First-principles data

orthorhombic perovskite BTO by PBE0 => calculated bandgap 4.30 eV; vs lab value: BaTiO3 (P4mm): band gap = 3.2 eV
Al2TeSe, nanosheet by PBEsol+D3(BJ) => calculated bandgap 1.38 eV
Cd2HgF6 [No. 164], -3% biaxial strain in the (0001) plane by HSE06@PBE => calculated bandgap 3.82 eV
BiSbSeTe2 [No. 8], -2% biaxial strain in the (001) plane by r2SCAN0 => calculated bandgap 1.00 eV